DFT results

Task: estimate the r2SCAN result for tetragonal Co₅Ni₄ (I4/mmm, #139).
Answer: volume per atom 10.6 Å³/atom

Task: estimate the r2SCAN result for TiVC2 (I41/amd).
Answer: modulus of rigidity 217 GPa and elastic modulus 522 GPa

Task: estimate the r2SCAN result for the (02-21) trigonal Ni₂Ga₂Ge surface (P-3m1, #164) (without spin polarization).
Answer: surface energy σ 1.10 J/m2

Q: What does r2SCAN+rVV10 give for YSc3C3 (P213)?
A: The bulk elastic modulus is 100 GPa.

Task: estimate the r2SCAN+U result for Cu2TiO3 (Pccm).
Answer: modulus of rigidity 21 GPa and elastic modulus 61 GPa

Task: estimate the r2SCAN+rVV10 result for tetragonal Ni₂Pd₄AgAu₃ (P4mm, #99).
Answer: volume per atom 14.8 Å³/atom

Task: estimate the HSE06 result for In11Ga12Ge2P23 (P3m1).
Answer: calculated band gap 0.14 eV

Q: What does HSEsol give for triclinic Cu₁₁Hg₆ZnSn₅BTe₂₄ (P1, #1)?
A: The calculated band gap is 0.53 eV.

Q: What does r2SCAN give for the (110) tetragonal Li₂CuGa₄ surface (P4/mmm, #123)?
A: The surface energy σ is 0.74 J/m2.

Q: What does HSE06 give for triclinic PbPr₆O₄(PO₄)₄ (P-1, #2)?
A: The theoretical density is 5.72 g/cm³ and the E_compound − E_competing phases is 34 meV per atom.

Q: What does r2SCAN+rVV10 give for monoclinic CdZn₃Ga₄Sb₄Te₄ (Pm, #6)?
A: The net spin moment is 0.00 Bohr magnetons per atom.

Q: What does r2SCAN give for orthorhombic Sc₂W₃O₁₂?
A: The modulus of rigidity is 25 GPa and the elastic modulus is 61 GPa.

Task: estimate the r2SCAN+rVV10 result for the (015) orthorhombic NiTh₂N₃ surface (Immm, #71).
Answer: surface energy σ 1.63 J/m2

Q: What does r2SCAN+rVV10 give for monoclinic K₂PbSnI₂Cl₄ (P2₁/c, #14)?
A: The volume per atom is 34.4 Å³/atom.

Q: What does HSE06 give for orthorhombic BaB₂O₄ (Aea2, #41)?
A: The calculated band gap is 6.56 eV.
Experiment gives BaB2O4 (R3c) an optical gap of 6.43 eV.

Task: estimate the HSE06 result for trigonal In₄B₉N₁₃ (P-3m1, #164).
Answer: calculated band gap 1.15 eV